Calculated properties

| crystal | space group | case | functional | result |
|---|---|---|---|---|
| AlSi4C4N | Pmn21 | - | G0W0@r2SCAN | computed least direct gap by G0W0 with spin-orbit coupling 2.73 eV; computed excess of the least direct gap over the band gap by G0W0 with spin-orbit coupling 0.05 eV |
| BiK₂S₂ | P2₁/c | - | DD-r2SCANH with spin-orbit coupling | computed band gap 2.61 eV |
| Mo₅KSeS₉ | P1̄ | - | r2SCAN | bulk modulus 32 GPa |
| (111) Co₃Si₇ surface | Im3̄m | spin-restricted | r2SCAN | surface energy 1.51 J/m² |
| Ga₄GeSb₂Se | I4̄2m | - | r2SCAN+rVV10 | bulk modulus 58 GPa |
| CaB₂F₈ | I4̄m2 | - | a hybrid's calculation of manganese's light (HSE06 ΔSCF on r2SCAN+U's structure, scaled to measurement) | energy of Mn²⁺'s emission 2.71 eV |
| MgBa₂TeO₆ | R3̄m | - | r2SCAN | density 6.19 g/cm³; energy above competing phases 19 meV/atom; cohesive energy 5.01 eV/atom |
| Ti3Ge | P42/n | - | r2SCAN | bulk modulus 127 GPa |
| BN | R3m | - | r2SCAN+rVV10, without spin-orbit coupling, over all directions | mean electron effective mass 0.51 electron masses |
| LaPd6ThSe4S4 | P23 | - | r2SCAN | net magnetic moment 0.00 μB per atom |
| zincblende CoN | - | - | r2SCAN | net magnetic moment 0.00 μB per atom |
| As2Te2S | R-3m | - | rev-vdW-DF2 | volume 25.6 Å³ per atom |
| chalcopyrite GaAs₀.₅P₀.₅ | I4̄2d | - | r2SCAN | static permittivity that screens a point charge 12.4 |
| SrNaBO₃ | P2₁/c | H at an interstitial site | the study of a defect (r2SCAN, against HSE06's band edges) | defect's formation energy in mid-gap, under the growth that favours it 1.45 eV |
| AgBaPO₄ | Pnma | - | r2SCAN | density 5.29 g/cm³; energy above competing phases 52 meV/atom; cohesive energy 5.18 eV/atom |
| Sn₂CdCaAs₄ | I4̄ | - | r2SCANh | volume 29.9 Å³ per atom |